First-principles data

Pt7Fe2 (space group Fmmm, No. 69) | DFT (LDA) | density of electronic states g(E) within roughly 0.2 eV on either side of the Fermi level: 0.892 states/eV per atom | spin polarisation of the electronic states near the Fermi level: -11.28 % | maximum spin magnetic moment on a single atom: 2.936 μ_B
Mn5Si3 (space group P63/mcm, No. 193), -0.5% biaxial strain parallel to (0001) | PET-MAD-S 1.6 (machine-learned potential) | strain energy: 0.912 meV/atom | average in-plane stress (tensile positive): -2.710 GPa
Sn3Ge7 (space group I-4m2, No. 119) | DFT-PBEsol | density of electronic states g(E) within roughly 0.2 eV on either side of the Fermi level: 0.113 states/eV per atom
YCuSn2S4 (space group P2/m) | DFT-PBEsol (remark: doubtful: the gap is so narrow that the bands may be inverted) | CBM effective mass: 0.45 m_0
FeIr2 (space group P-3m1), spins 120° spiral | DFT-PBEsol (remark: doubtful) | energy difference E − E(ferromagnetic start): -21.69 meV per Fe atom
wurtzite ZnTe (space group P63mc), +2% uniaxial strain along [11-20], other dimensions held | HSE12s | theoretical energy band gap: 2.20 eV [expt.: ZnTe (P63mc): band gap = 2.3 eV (nanostructure, micro-photoluminescence of single nanowires at room temperature)]
Cd5TiSc4 (space group P4/mmm, No. 123), +0.5% biaxial strain parallel to (110) | HISS | theoretical energy band gap: 0.00 eV
InCoGe (space group P4/nmm, No. 129) | vdW-DF2 (remark: doubtful: it includes the strain energy of another functional's geometry) | ΔE_f: 0.24 eV/atom
SiSe2 (space group P-3m1) | HSE06+D3(BJ) | theoretical energy band gap: 1.09 eV [expt.: SiSe2 (phase not stated): band gap = 2.4 eV]
C7H6ClN3O4S2 (space group P1) | r2SCAN+D3(BJ)-ATM (remark: doubtful: the cell isn't fully relaxed) | theoretical direct gap E_g,dir: 3.750 eV
Zn3SiO2F6 (space group P-3m1, No. 164) | SevenNet-l3i5+D3(BJ) (machine-learned potential) | ΔE_f: -2.32 eV/atom
ZrNiO3 (space group R-3, No. 148) | LDA+U | net magnetization: 0.40 μ_B/atom
Li4Zn3 (space group R-3m), started as C2/m | PET-OMAD-S (machine-learned potential) | atomic volume: 14.3 Å^3/atom
Sr3Fe3Si2SbO14 (space group P321), spins parallel | hybrid DFT (HSE06) | theoretical energy band gap: 3.65 eV
stannite-type HgCu2GeS4 | DFT (LDA) | atomic volume: 18.9 Å^3/atom [expt.: volume = 19.84 Å³/atom (diffraction)]
SnZnCdMgS4 (space group I-4, No. 82) | hybrid DFT (HSE06) | theoretical energy band gap: 1.66 eV
Zr5In3 (space group Cmmm) | hybrid DFT (HSE06) | atomic volume: 22.2 Å^3/atom
In2PbTe4 (space group I422, No. 97) | PET-OMat-S (machine-learned potential) | ΔE_f: -0.30 eV/atom
C2H9N4O4Bi (space group Cc, No. 9) | r2SCAN+D3(BJ) | atomic volume: 9.4 Å^3/atom
C20H10N2 (space group P-1, No. 2), under an applied pressure of 1.5 GPa | PET-OMAD-S+D3(BJ) (machine-learned potential) (remark: without LO-TO splitting) | highest-frequency Γ mode without LO–TO splitting: 3129 1/cm
Al4ZrGeO10 (space group Amm2) | DSH | theoretical direct gap E_g,dir: 7.418 eV
Ni5Si2 (space group C2/c, No. 15) | DFT-PBEsol (remark: doubtful: it relaxed to a cell whose proportions differ from the given one's by over 8%) | lowest optical-branch frequency at the BZ center (negative for an imaginary mode): 56.93 1/cm
Li2RbBrCl2 (space group Immm, No. 71), ε = +1.6% along [010], all other strain components zero | TASK | CBM effective mass: 0.46 m_0
VGdO4 (space group P4/nbm, No. 125) | HSE12s | theoretical energy band gap: 4.19 eV